Simulation summary

diamond-cubic germanium | SevenNet-l3i5 (machine-learned potential) | average volume per atom 23.8 A^3/atom; vs experimental value: volume = 22.63 Å³/atom (diffraction)
palladium diphosphide [C2/c] | DFT (LDA) | average volume per atom 16.1 A^3/atom
MgCdTe2 [I-42d] | PET-OMAD-S+D3(BJ) (machine-learned potential) | average volume per atom 32.5 A^3/atom
GaAlNP [P3m1] | SevenNet-0 (machine-learned potential) | average volume per atom 16.2 A^3/atom
ordered AlP0.5As0.5 [P-4m2] | DFT (LDA) | average volume per atom 21.1 A^3/atom
ZrSiC2 [P63mc] | DFT-PBEsol | average volume per atom 13.1 A^3/atom
zinc-blende gallium arsenide | PBE+D3(BJ) | average volume per atom 23.1 A^3/atom; vs experimental value: volume = 22.59 Å³/atom (diffraction)
TaSTe [I-4m2] | PET-OMAD-S (machine-learned potential) (remark: doubtful) | average volume per atom 23.5 A^3/atom
ScTiFe2O6 [R3] | DFT-PBE (remark: not the ground state) | average volume per atom 10.9 A^3/atom
rock-salt lithium chloride | r²SCAN+D3(BJ)-ATM | average volume per atom 16.3 A^3/atom; vs experimental value: volume = 17.00 Å³/atom (diffraction)
ordered Mg0.4Cd0.2Zn0.4Te [Imm2] | DFT-PBEsol | average volume per atom 31.2 A^3/atom
ordered Ge1.5Si1.5N4 [P-6] | rev-vdW-DF2 | average volume per atom 11.6 A^3/atom
ordered Hf0.5Ti0.5Ge [Amm2] | PET-OMat-S (machine-learned potential) | average volume per atom 17.6 A^3/atom
BiAs [R3m] | PET-OMAD-S (machine-learned potential) | average volume per atom 27.4 A^3/atom
CoNiGeSi [Pmc21] | DFT-PBEsol | average volume per atom 12.2 A^3/atom
face-centered cubic zirconium | DFT-PBEsol | average volume per atom 22.3 A^3/atom; vs experimental value: Zr (Im-3m): volume = 23.72 Å³/atom (diffraction)
TaSeTe [R3m] | PBE+D3(BJ) | average volume per atom 23.3 A^3/atom
quartz-type germanium dioxide | DFT (LDA) | average volume per atom 12.8 A^3/atom; vs experimental value: volume = 13.53 Å³/atom (diffraction)
ScGa2AlO6 [R3] | MACE-MPA-0 (machine-learned potential) | average volume per atom 10.1 A^3/atom
manganese arsenide [Pnma] | PET-OMat-S (machine-learned potential) | average volume per atom 14.1 A^3/atom
AlB3N2P2 [Imm2] | GFN1-xTB (tight binding) | average volume per atom 13.3 A^3/atom
ordered In0.75Ga0.25Se0.75S0.25 [Pm] | PET-OMat-S+D3(BJ) (machine-learned potential) | average volume per atom 27.3 A^3/atom
cubic aluminum nitride [F-43m] | PBEsol+D3(BJ)-ATM | average volume per atom 10.3 A^3/atom; vs experimental value: AlN (P63mc): volume = 10.43 Å³/atom (diffraction)
matlockite-type BaFCl | PET-MAD-S 1.6 (machine-learned potential) | average volume per atom 23.5 A^3/atom; vs experimental value: volume = 23.25 Å³/atom (diffraction)